Computed values

1. KLiS (No. 216): GGA-PBEsol volume 25.5 Å³/atom
2. Ru₂RhAg (No. 156): PET-OMat-S (machine-learned potential) volume 14.8 Å³/atom
3. C49 zirconium disilicide: vdW-DF-cx volume 16.6 Å³/atom; vs lab value: volume = 16.71 Å³/atom (diffraction)
4. LiGaGe (No. 216): PET-OMAD-S (machine-learned potential) volume 17.5 Å³/atom; vs lab value: LiGaGe (P63mc): volume = 17.07 Å³/atom (diffraction)
5. B2 MgTl (No. 221): GGA-PBEsol volume 23.6 Å³/atom; vs lab value: volume = 23.88 Å³/atom (diffraction)
6. Cs₂HfI₆ (cesium hexaiodohafnate) (No. 225): r²SCAN volume 45.6 Å³/atom; vs lab value: volume = 43.46 Å³/atom (diffraction)
7. LaIn₃ (No. 221): PET-MAD-S 1.6 (machine-learned potential) volume 26.6 Å³/atom
8. ordered Ga₀.₅Al₀.₅As (No. 156), at 8 GPa: r²SCAN volume 20.9 Å³/atom
9. rutile germanium(IV) oxide (No. 136), +0.5% biaxial strain in the (001) plane: rigid-ion Morse (force field) volume 9.5 Å³/atom; vs lab value: unstrained GeO2 (P42/mnm): volume = 9.26 Å³/atom (diffraction)
10. ZrWN (P4/nmm): PET-MAD-S 1.6 (machine-learned potential) volume 14.2 Å³/atom
11. BaAgSF (No. 129): DFT-LDA volume 19.5 Å³/atom
12. TiSi₂C₃ (No. 156), -1.5% biaxial strain in the (0001) plane: DFT-LDA volume 10.6 Å³/atom
13. ordered In₀.₅Ga₀.₅SbN₂ (No. 82): PET-OMAD-S (machine-learned potential) volume 15.8 Å³/atom
14. cubic zinc monosulfide: rSCAN volume 19.5 Å³/atom; vs lab value: volume = 20.51 Å³/atom (diffraction)
15. AlH₃ (aluminum trihydride) (No. 167), at 5 GPa: PET-OMAD-S (machine-learned potential) volume 7.2 Å³/atom; vs lab value: AlH3 (Pnnm) at ambient pressure: volume = 9.52 Å³/atom (293 K, diffraction)
16. tetragonal barium dioxide, +2.4% biaxial strain in the (001) plane: GGA-PBEsol volume 16.6 Å³/atom; vs lab value: unstrained BaO2 (I4/mmm): volume = 16.52 Å³/atom (diffraction)
17. BaSi (barium monosilicide) (No. 63): GGA-PBE volume 31.5 Å³/atom; vs lab value: volume = 30.97 Å³/atom (diffraction)
18. AlN (aluminium nitride): PET-MAD-S 1.6 (machine-learned potential) volume 10.4 Å³/atom; vs lab value: volume = 10.43 Å³/atom (diffraction)
19. Pb₂SnSe₃ (No. 139): r²SCAN volume 28.8 Å³/atom
20. rock-salt lead monosulfide: GGA-PBEsol volume 25.7 Å³/atom; vs lab value: volume = 26.15 Å³/atom (diffraction)
21. delafossite ScCuO2 (R-3m): PET-OMAD-S (machine-learned potential) volume 12.6 Å³/atom; vs lab value: volume = 12.75 Å³/atom (diffraction)
22. Ni3Si (Pm-3m), -2.4% uniaxial strain along [110]: GGA-PBEsol volume 10.2 Å³/atom
23. rock-salt columbium carbide (No. 225), +1.5% uniaxial strain along [001]: MEAM (force field) volume 11.9 Å³/atom; vs lab value: unstrained NbC (Fm-3m): volume = 11.16 Å³/atom (diffraction)
24. Ga4PAs3 (P-43m): GGA-PBEsol volume 22.0 Å³/atom
25. B2AsSb (P-4m2), at 8 GPa: PBEsol+D3(BJ) volume 14.4 Å³/atom
26. Ba₂ZnN₂ (No. 139): r²SCAN volume 22.5 Å³/atom; vs lab value: volume = 22.51 Å³/atom (diffraction)
27. TeS₃ (No. 167): r²SCAN volume 21.6 Å³/atom
28. ordered Cd₀.₅Hg₀.₅S (No. 115): Stillinger-Weber (force field) volume 25.0 Å³/atom
29. Pt (platinum), +2.4% biaxial strain in the (001) plane: GGA-PBE volume 15.9 Å³/atom; vs lab value: unstrained Pt (Fm-3m): volume = 15.09 Å³/atom (diffraction)
30. LiCdPS₄ (No. 82): GGA-PBEsol volume 22.9 Å³/atom
31. ordered Mg₀.₅Zn₀.₅O (No. 166), +3% biaxial strain in the (0001) plane: rigid-ion Morse (force field) volume 9.7 Å³/atom
32. BeTe (beryllium telluride) (No. 216): AM05 volume 22.2 Å³/atom